First-principles data

With PBEsol, we obtain for Al6AgAuLa2 (#99) a density of states within about 0.4 eV of the Fermi energy of 0.286 states/eV per atom. Calculations on a neutral ruthenium-site vacancy in Al2NiRu (#225) (32-atom supercell, referenced to the pure elements) with r²SCAN+rVV10 yield a defect formation enthalpy ΔH_f of 0.92 eV. Calculations on the (010) surface of MoGeSi (Cmmm) (4.0 Å film) with PBE yield an E_vac − E_F of 4.47 eV. With SCAN, we obtain for a neutral hafnium-on-niobium antisite defect in NbTaHf2C4 (#10) (32-atom supercell, referenced to the pure elements) (remark: doubtful: it includes the strain energy of another functional's geometry) a defect formation enthalpy ΔH_f of -1.01 eV. Calculations on GaAlN2 (P3m1) with HSEsol yield a computed max. energy gap near E_F of 4.102 eV and a computed HOMO-LUMO gap of 4.102 eV. Calculations on a neutral oxygen-site vacancy (next to 1 Ir and 2 Ti) in IrTiO4 (#65) (calculated in a cell of 24 atoms) with r2SCAN yield a density of states within about 0.4 eV of the Fermi energy of 0.398 states/eV per atom. Calculations on CuCrSe2 (R3m) with vdW-DF2 yield a largest atomic spin magnetic moment of 2.942 μB. With PBEsol, we obtain for the (001) surface of RuPd2NiGe2 (P-4m2) (6.4 Å film) a density of states within about 0.2 eV of the Fermi energy of 1.145 states/eV per atom. Calculations on MoTiTe4 (#187) with rev-vdW-DF2 yield a density of states within about 0.4 eV of the Fermi energy of 0.409 states/eV per atom. Calculations on Cr2GaC MAX phase (P63/mmc) with LDA yield a density of states within about 0.4 eV of the Fermi energy of 0.885 states/eV per atom. With r²SCAN+SOC, we obtain for MoTiN2 (#164) an average Fermi velocity of 3.810 10⁵ m/s. Calculations on a (10-10) film of CuNiTe2 (about 7 Å thick) with PW91 yield a density of states within about 0.2 eV of the Fermi energy of 0.854 states/eV per atom. With PBEsol, we obtain for TaNb3N4 (Pmm2) a unit-cell parameter a of 2.955 Å, a lattice parameter b of 5.518 Å and a cell parameter along the c axis of 5.118 Å. With PBEsol, we obtain for wurtzite boron monophosphide (#186) a mean atomic volume of 11.5 Å³/atom. In experiments on BP (F-43m), the volume is 11.68 Å³/atom (diffraction). Calculations on the (10-10) surface of melonite (nickel ditelluride) (6.7 Å thin film) with PBE yield a specific surface energy of 0.35 J m⁻². Calculations on the (110) surface of rock-salt SrTe (Fm-3m) (11.7 Å film) with PET-OMAD-S (machine-learned potential) yield a specific surface energy of 0.62 J m⁻².